1. Al₃P₂Sb (Imm2, #44): PBE theoretical band gap 0.75 eV
2. ordered Mg₀.₅Hg₀.₅S₅ (C2/m, #12): PBE0@PBE theoretical band gap 1.54 eV
3. Ti2VC3 (Immm), -0.5% biaxial strain in the (100) plane: PBEsol theoretical band gap 0.00 eV
4. ZnCdSrAs₂ (P3m1, #156), +2% biaxial strain in the (0001) plane: HSE06 theoretical band gap 0.68 eV
5. MgSiSb2 (P4/mmm): PBEsol theoretical band gap 0.00 eV
6. cubic perovskite HgCsF₃, +2% biaxial strain in the (001) plane: GW (G0W0@PBE) theoretical band gap 2.13 eV
7. MgGe₂WO₅ (P3m1, #156), at 0.5 GPa: HSE06 theoretical band gap 0.00 eV
8. AuCu5I6 (P3m1), +2% biaxial strain in the (11-20) plane, other dimensions held: GFN1-xTB (tight binding) theoretical band gap 1.83 eV
9. Mg7PbSe6Te2 (Amm2), -1.2% uniaxial strain along [001]: HSE06@PBE theoretical band gap 2.38 eV
10. ordered NaCl₀.₆I₀.₄ (C2/m, #12): HSE06@PBE theoretical band gap 4.37 eV
11. AlNbO4 (Pnc2), -2.25% biaxial strain in the (100) plane: GW (G0W0@PBE) theoretical band gap 4.79 eV
12. ordered Mg₀.₅Zn₀.₅O (R3m, #160), -1.5% biaxial strain in the (10-10) plane: HSE06@PBE theoretical band gap 3.46 eV; vs experimental value: Mg0.5Zn0.5O (alloy): band gap = 4.5 eV (film, metastable solid solution)
13. ordered Cs₀.₅K₀.₅HF₂ (I422, #97): HSE06@PBE theoretical band gap 8.62 eV
14. SrHfO3 (Cmcm): PBE theoretical band gap 3.96 eV; vs experimental value: SrHfO3 (cubic perovskite, Pm-3m): band gap = 6.1 eV
15. dipalladium silicide (Pd₂Si) (P6̄2m, #189), -1% biaxial strain in the (0001) plane: LDA theoretical band gap 0.00 eV; vs experimental value: unstrained Pd2Si (P-62m): band gap = 0 eV (a metal, no gap)
16. diphosphorus pentaselenide (P₂Se₅) (Fdd2, #43): r2SCAN theoretical band gap 0.72 eV
17. dicalcium lead tetraoxide (Ca₂PbO₄) (Pbam, #55): PBE theoretical band gap 1.79 eV; vs experimental value: band gap = 2.94 eV (orthorhombic, powder)
18. GaScO₃ (C2/m, #12): PBEsol theoretical band gap 3.26 eV
19. Hf₂Mg₃O₇ (Cmc2₁, #36), +4.5% biaxial strain in the (001) plane, other dimensions held: PBEsol theoretical band gap 3.54 eV
20. Ta₃SbO₁₀ (Pm, #6): mBJ theoretical band gap 2.14 eV
21. WIn₆O₁₂ (R3̄, #148): LDA theoretical band gap 1.89 eV
22. MgCd₂S₃ (P3m1, #156): PBEsol theoretical band gap 1.47 eV
23. LaYAl2O6 (P4/mmm): HSEsol theoretical band gap 4.47 eV
24. Cu₃PBi (P6̄m2, #187): rev-vdW-DF2 theoretical band gap 0.00 eV